According to GGA-PBEsol, SiPbN2F2 (Cmmm, orthorhombic) has a volume per atom of 12 Å³/atom.
According to PBE+U, Ba2LuNi3O7 (Pmmm) has a highest spin magnetic moment among all atomic sites of 1.680 μB.
According to GGA-PBE, CdNiO2 (R-3m, rhombohedral) (+1.2% biaxial strain parallel to (0001)) has an a-axis lattice constant of 3.210 angstrom, a c of 15.45 angstrom, a density of 7.342 g/cm^3, a ⟨dNN⟩ of 2.207 angstrom, a shortest Ni nearest-neighbour distance of 2.153 angstrom and a distance from Ni to its farthest first-shell neighbor of 2.153 angstrom.
In the lab, GeO2 (P42/mnm) at ambient pressure shows a static permittivity of 14.5 (single crystal, in the basal plane, infrared reflectance). According to r2SCAN+D3(BJ)-ATM, rutile GeO2 (P42/mnm, tetragonal) (at a pressure of 10 GPa) has a static k value of 12.
According to PBE0@PBE, K2SbNbO6 (Pm) has a computed bandgap of 3.2 eV.
In the lab, Ga0.5Al1.5O3 (alloy, R-3c) shows a band gap of 7.88 eV (film, XPS energy-loss onset). According to HSE, ordered Ga0.5Al1.5O3 (R3, rhombohedral) (+6.75% [1-100]/[11-20] shear strain) has a computed minimum direct band gap of 6.253 eV.
As measured, WSe2 (P63/mmc) has a band gap of 1.16 eV (single crystal, indirect, photocurrent spectroscopy). According to HSE, 2H-WSe2 has a computed bandgap of 1.4 eV.
At the PBE+D3(BJ) level, Al2SeS (P-6m2) shows a wavenumber of the lowest-lying optical phonon at the Brillouin zone centre (negative if imaginary) of 25.41 cm^-1 and a mean high-frequency relative permittivity of 6.413.